DFT results

Within hybrid DFT (HSE06), cubic Cs2GeI6 [Fm-3m] (uniaxial [110] strain of -1.2%) (remark: doubtful: the step to a band edge, which was taken from another method's bands, may not hold here) is found to have a calculated band-gap energy of 0.00 eV.
Ba2P [R-3m] was studied in r2SCAN+D3(BJ), where its calculated band-gap energy equals 0.00 eV.
Within HSE03, trigonal SbAlAs2 [P3m1] (constrained to the GaAlAs2 lattice) is found to have a calculated band-gap energy of 0.00 eV.
HfAu2 [I4/mmm] (at 8 GPa) was studied in DFT (PBEsol), where its calculated band-gap energy equals 0.00 eV.
As measured, Al0.5In0.5N (alloy, wurtzite, P63mc) has an optical gap of 2.56 eV (film, sputtered on sapphire, degenerate n-type 10^20-10^21 cm-3, Burstein-Moss shifted). Within HSE06@PBE, InAlN2 [P3m1] (+0.75% uniaxial strain along [1-100]) is found to have a calculated band-gap energy of 2.06 eV.
orthorhombic Mn-Fe-Co compound Mn2Fe3Co3 [Pmm2] was studied in DFT (PBEsol) (remark: doubtful), where its calculated band-gap energy equals 0.00 eV.
Within PBE0@PBE, monoclinic Y2HfSiO7 [Cm] (under uniaxial strain of +1% in the [001] direction, other dimensions fixed) is found to have a calculated band-gap energy of 7.23 eV.
Within DFT (r2SCAN), tetragonal ordered K0.5Na0.5AlTe2 [I422] is found to have a calculated band-gap energy of 1.97 eV.
triclinic ordered Hf0.75Zr0.25O2 [P1] (+1.5% biaxial strain parallel to (001)) was studied in HSE06@PBE, where its calculated band-gap energy equals 5.96 eV.
Within RPBE, monoclinic Ti7TaSiC3 [Cm] is found to have a calculated band-gap energy of 0.00 eV.
trigonal Ge2Ga2O5 [P-3m1] was studied in rVV10, where its calculated band-gap energy equals 0.68 eV.
Within vdW-DF2, trigonal ordered Mg0.25Zn0.75S0.5Se0.5 [P3m1] is found to have a calculated band-gap energy of 1.24 eV.
trigonal niobium molybdenum nitride NbMoN2 [P-3m1] (uniaxial [0001] strain of -1.5%) was studied in DFT-LDA, where its calculated band-gap energy equals 0.00 eV.
Within GW (G₀W₀@PBE), monoclinic GeSi2 [C2/m] is found to have a calculated band-gap energy of 0.99 eV.
Within GW (G₀W₀@PBE), tetragonal lutetium tantalate (LuTaO4) [P-4m2] (remark: doubtful: the step to a band edge, which was taken from another method's bands, may not hold here) is found to have a calculated band-gap energy of 2.31 eV.
double perovskite Cs2AgInF6 [Fm-3m] was studied in HSE06@PBE, where its calculated band-gap energy equals 3.97 eV.
Experimentally, unstrained Ta2O5 (phase not stated) has a band gap of 4.0 eV (approximate). Within HSE06@PBE, monoclinic tantalum pentoxide (Ta2O5) [Cm] (shear strain of +1.5% between the [010] and [001] directions) is found to have a calculated band-gap energy of 4.99 eV.
As measured, Al2O3 (C2/m) has a band gap of 7.4 eV (θ). Within DFT (PBE), θ-Al2O3 [C2/m] is found to have a calculated band-gap energy of 4.46 eV.
Within DFT (PBE), monoclinic ordered Ta0.25Nb0.75As0.5P0.5 [Cm] (uniaxial [010] strain of -2.4%) is found to have a calculated band-gap energy of 0.00 eV.
tetragonal lithium zinc phosphate (LiZnPO4) [I-4] (under uniaxial strain of +2% in the [001] direction, other dimensions fixed) was studied in HSE06@PBE, where its calculated band-gap energy equals 6.10 eV.
tetragonal potassium cobalt fluoride (KCoF3) [P4/mmm] (uniaxial [100] strain of -3%) was studied in DFT (r2SCAN) (remark: doubtful: the run may have ended in a false, metastable or unconverged electronic or spin state), where its calculated band-gap energy equals 0.00 eV.
Within DFT (PBEsol), KLaZr2O6 [Amm2] is found to have a calculated band-gap energy of 3.18 eV.
orthorhombic ordered CsCl0.25Br0.75 [Cmmm] (-1% biaxial strain parallel to (001)) was studied in HSE06@PBE, where its calculated band-gap energy equals 5.53 eV.
In experiments on Ga1.5Al0.5O3 (alloy, monoclinic beta, C2/m), the band gap is 5.15 eV (film, XPS energy loss onset). Within DFT-LDA, monoclinic ordered Ga1.5Al0.5O3 [Cm] (at 4 GPa) is found to have a calculated band-gap energy of 2.49 eV.